{"formula": "monoclinic RuCoSi₂", "sg": "P2₁", "case": "(001)-oriented surface, 13.7 Å thick", "xc": "PBEsol", "electronic DOS in a window of about ±0.2 eV centered on the Fermi energy [states/eV per atom]": 0.519, "spin polarisation near the Fermi level [%]": -6.29, "largest on-site spin moment [μB]": 0.534}
{"formula": "SnSTe", "sg": "P3m1", "case": "Ga substituting for Sn (site 2 of 4), 25% Ga", "xc": "r2SCAN+D3(BJ)", "lattice constant a [angstrom]": 3.795, "c-axis lattice parameter [angstrom]": 26.26, "average distance from the impurity site to the 6 nearest atoms [angstrom]": 2.888, "relative variation of the volume per atom [%]": -0.965}
{"formula": "trigonal SnSi₂Ge₃", "sg": "P3m1", "xc": "rev-vdW-DF2", "remark": "doubtful: it includes the strain energy of another functional's geometry", "heat of formation [eV per atom]": 0.09}
{"formula": "Ge-III", "xc": "PBE", "lattice constant a [angstrom]": 6.016, "c-axis lattice parameter [angstrom]": 7.162, "ρ [g/cc]": 5.583, "⟨dNN⟩ [angstrom]": 2.521, "shortest distance between non-H atoms [angstrom]": 2.521, "experimental value": "a = 5.93, c = 6.98 Å (γ, tP12, metastable, decompressed from β-Ge), density = 5880 kg/m³ (γ, tP12, metastable, decompressed from high pressure)"}
{"formula": "rhombohedral Mg₅Au", "sg": "R32", "case": "neutral Au antisite on the Mg site (AuMg) (next to 3 Au and 9 Mg), 24-site supercell, μ_Mg at the Mg-rich limit", "xc": "r2SCAN+rVV10", "remark": "doubtful: it includes the strain energy of another functional's geometry", "energy of formation [eV]": 0.12}
{"formula": "tetragonal ScTaMnCo", "sg": "P4mm", "case": "(110)-oriented surface, 4.3 Å thick", "xc": "PBEsol", "remark": "doubtful", "γ_surf [J/m^2]": 2.24}
{"formula": "rhombohedral In₂Al₃P₃As₂", "sg": "R3m", "xc": "PBEsol", "lattice constant a [angstrom]": 4.045, "c-axis lattice parameter [angstrom]": 49.43, "ρ [g/cc]": 3.936, "⟨dNN⟩ [angstrom]": 2.412, "shortest nearest-neighbor distance [angstrom]": 2.355}
{"formula": "stibnite Sb₂S₃", "sg": "Pnma", "case": "2D slab, layer number N = 1", "xc": "LDA", "electron affinity (EA) [eV]": 4.40}
{"formula": "Cd3HgSeS3", "sg": "Pm", "xc": "Stillinger-Weber (force field)", "atomic volume [Å³ per atom]": 25.6}
{"formula": "orthorhombic Pb₃ZrSn₂O₉", "sg": "Amm2", "xc": "LDA", "heat of formation [eV per atom]": -1.95}
{"formula": "MnP-type PdSn", "case": "(100)-oriented surface, 12.2 Å thick", "xc": "r²SCAN", "γ_surf [J/m^2]": 1.31}
{"formula": "Ni3Sn", "sg": "P63/mmc", "case": "(0001) surface, 6.3 Å film", "xc": "LDA", "work function Φ [eV]": 5.02}
{"formula": "Pd3Au2Ag", "sg": "Amm2", "xc": "PET-OMat-S (machine-learned potential)", "Hill shear modulus [GPa]": 38.76, "isotropic Young's modulus in the Voigt–Reuss–Hill (VRH) scheme [GPa]": 106.6, "max. Γ phonon freq. (computed cell) [cm-1]": 182.2}
{"formula": "AuH4CoO4", "sg": "P-1", "case": "sheet, 2 layers", "xc": "rVV10", "separation of the outermost nuclei along the surface normal [angstrom]": 8.702}
{"formula": "trigonal WMoSe₂Te₂", "sg": "P3m1", "case": "S atom occupying a Se lattice site (SSe) (next to 3 Mo), substitution level 1/8", "xc": "rVV10", "remark": "doubtful: it includes the strain energy of another functional's geometry", "energy of substitution [eV]": -0.48}
{"formula": "δ-HfN", "case": "(001)-oriented surface, 11.3 Å thick", "xc": "PBEsol", "electronic DOS in a window of about ±0.2 eV centered on the Fermi energy [states/eV per atom]": 0.317}
{"formula": "Au", "xc": "PBE", "bulk modulus [GPa]": 140, "experimental value": "bulk modulus = 167 GPa (fcc, ultrasonic)"}
{"formula": "Ta₂GaC MAX phase", "sg": "P6₃/mmc", "case": "N atom occupying a C lattice site (NC), substitution level 1/8", "xc": "LAK", "electronic DOS in a window of about ±0.4 eV centered on the Fermi energy [states/eV per atom]": 0.329}
{"formula": "rhombohedral GeSb₂Se₂Te₂", "sg": "R3m", "case": "2D slab, number of layers: 2", "xc": "HSE03", "computed smallest direct gap [eV]": 0.242}
{"formula": "orthorhombic TiTaAl₄", "sg": "Amm2", "case": "(010)-oriented surface, 3.9 Å thick", "xc": "PBEsol", "work function Φ [eV]": 4.25}
{"formula": "rhombohedral Sn₂SSe", "sg": "R-3m", "case": "(11-20)-oriented surface, 4.1 Å thick", "xc": "PBEsol", "electron affinity (EA) [eV]": 3.63}
{"formula": "tetragonal In₃GaN₂As₂", "sg": "P-4m2", "case": "Sn atom occupying an As lattice site (SnAs) (site 2 of 3), 25% Sn-doped", "xc": "PBE+D3", "remark": "doubtful", "electronic DOS in a window of about ±0.4 eV centered on the Fermi energy [states/eV per atom]": 0.231}
{"formula": "chalcopyrite MgSiN₂", "sg": "I-42d", "case": "Al atom occupying a Si lattice site (AlSi), 25% Al-doped", "xc": "PBEsol", "lattice constant a [angstrom]": 4.636, "c-axis lattice parameter [angstrom]": 8.131, "average distance from the impurity site to the 4 nearest atoms [angstrom]": 1.874, "relative variation of the volume per atom [%]": 2.941}
{"formula": "monoclinic In₃Ga₃Se₅Te", "sg": "Cm", "case": "2D slab, layer number N = 1", "xc": "PBE+D3(BJ)", "cleavage energy [J/m^2]": 0.31}
{"formula": "HfSn", "case": "film with its surfaces parallel to the (11-20) planes, approximately 8 Å thick", "xc": "PBE", "work function Φ [eV]": 3.67}
{"formula": "WGeSi", "case": "film with its surfaces parallel to the (001) planes, t_film ≈ 12 Å, surface ∥ parent {110}_tet, Pt replacing the outermost Ge", "xc": "PBE", "work function Φ [eV]": 5.00}
{"formula": "monoclinic ZrTiSi₂Ge₂", "sg": "P2", "case": "W atom occupying a Zr lattice site (WZr) (next to 6 Ge and 4 Si), substitution level 1/4", "xc": "PW91", "remark": "doubtful: it includes the strain energy of another functional's geometry", "energy of substitution [eV]": 1.41}
{"formula": "rhombohedral ZnSnN₂", "sg": "R3m", "case": "(11-20)-oriented surface, 3.4 Å thick", "xc": "PBE", "electron affinity (EA) [eV]": 4.52}
{"formula": "hexagonal Al₄B₄N₄As₃P", "sg": "P-6m2", "xc": "LDA", "atomic volume [Å³ per atom]": 14.7}
{"formula": "Zn5S2Se3", "sg": "I-4m2", "case": "(100) surface, 8.0 Å film", "xc": "PBE+D3(BJ)", "remark": "doubtful: it includes the strain energy of another functional's geometry", "γ_surf [J/m^2]": 0.57}
{"formula": "CdI2-type MgBr₂", "case": "2D slab, number of layers: 3", "xc": "r2SCAN+D3(BJ)", "computed E_gap [eV]": 5.48, "experimental value": "bulk MgBr2 (P-3m1): band gap = 8.2 eV"}
{"formula": "rhombohedral Ga₂ScInO₆", "sg": "R3", "xc": "MACE-MPA-0+D3(BJ) (machine-learned potential)", "heat of formation [eV per atom]": -2.40}